Computed values

According to SCAN, TaW2MoN4 (space group Amm2) (remark: doubtful: it includes the strain energy of another functional's geometry) has a formation energy of -0.45 eV atom⁻¹.
According to PBE, the InSc2BN4 (0 1 0) surface (space group Cm) (6.9 Å thick film) (remark: doubtful: the cells may differ in a second way, such as a distortion that only some of them made, so their differences needn't come from the stated change) has an ionization potential of 3.98 eV.
At the PBE level, the neutral W_{Zr} defect in ZrW2 (space group I41/amd) (24-atom supercell at -2.4% (001) epitaxial strain) shows an average displacement of first-nearest-neighbor atoms away from the defect site of -0.017 Å and a maximum displacement of a host atom from its unrelaxed position of 0.025 Å.
At the PBEsol level, the Ga3As2Sb (1 0 0) surface (space group Imm2) (4.1 Å thick film) shows an electron affinity (EA) of 3.82 eV.
According to PET-OMat-S+D3(BJ) (machine-learned potential), an isolated sheet of WSSe (space group R3m) (1L nanosheet) has an energy of cleavage of 0.55 J/m².
According to PBEsol, HfZr3N4 (space group Pm-3m) has a cell length a of 4.538 Å.
According to PBEsol, the zircon-type LuVO4 (1 1 0) surface (space group I41/amd) (9.9 Å thick film) has a surface energy γ of 0.87 J/m².
At the PET-OMat-S (machine-learned potential) level, the ordered Sn0.5Ge0.5 (1 0 0) surface (space group C2/m) (5.4 Å thick film) shows a surface energy γ of 0.28 J/m².
At the LDA level, MoN (space group P3m1) shows a DOS within ~0.4 eV of EF of 0.527 states/eV per atom.
According to r2SCAN+D3(BJ), the ordered ZrSi0.5Ge0.5 (1 0 0) surface (space group Pmn21) (5.7 Å thick film) has a DOS within ~0.2 eV of EF of 0.321 states/eV per atom.
According to PW91, CdZn5O6 (space group P3m1) has a calculated maximum bandgap in the neighbourhood of the Fermi energy of 0.244 eV and a calculated HOMO-LUMO energy gap ΔEHL of 0.244 eV.
At the PBE+D3(BJ) level, the (110) surface of rutile GeO2 (space group P42/mnm) (15.7 Å film) shows an ionization potential of 7.76 eV.
At the r2SCAN+D3(BJ) level, ordered Cd0.25Zn0.75S (space group Amm2) shows a formation energy of -0.91 eV atom⁻¹.
According to HSEsol, ordered Cd0.5Hg0.5S0.5Se0.5 (space group P3m1) has a calculated electronic band gap of 0.71 eV.
At the r2SCAN level, GaAl2P2As (space group Imm2) shows a mean atomic volume of 21.2 Å³/atom.
According to PBE, the Hf2TiN3 (0 0 1) surface (space group Immm) (14.2 Å thick film) has a work function φ of 3.73 eV.
According to PET-MAD-S 1.6 (machine-learned potential), the Sn_{Ga} defect in ordered In0.25Ga0.75Sb (space group P-43m) (1 out of 12) has a substitution energy of 0.58 eV.
At the PBEsol level, the neutral V_{In} defect in ordered In0.5GaAl0.5O3 (space group R3) (periodic cell with 40 atoms) shows a calculated maximum bandgap in the neighbourhood of the Fermi energy of 2.490 eV and a calculated HOMO-LUMO energy gap ΔEHL of 0.018 eV.
At the LDA level, the (111) surface of L12 AuCu3 (space group Pm-3m) (4.3 Å film) shows a DOS within ~0.2 eV of EF of 0.311 states/eV per atom.
At the PBEsol level, MnPdGe (space group P-62m) shows a mean atomic volume of 14.2 Å³/atom. Experiment gives it a volume of 15.17 Å³/atom (diffraction).
According to HSE06, the PbSnTe2 (1 1 0) surface (space group P4/mmm) (12.7 Å thick film) has an ionization potential of 4.47 eV.
According to PBE, ordered PtS0.5Se1.5 (space group Pm) has a DOS within ~0.2 eV of EF of 0.191 states/eV per atom.
At the MACE-MPA-0 (machine-learned potential) level, SnWO5 (space group Pmc21) (remark: doubtful) shows a Debye temperature ΘD from the average sound velocity of 455.3 K.
According to r2SCAN, the B3NP2 (1 0 0) surface (space group Imm2) (7.5 Å thick film) has a mean nearest-neighbour distance of 1.666 Å, a film thickness measured between the outermost atomic centers of 6.418 Å and a minimum nearest-neighbour distance of 1.448 Å.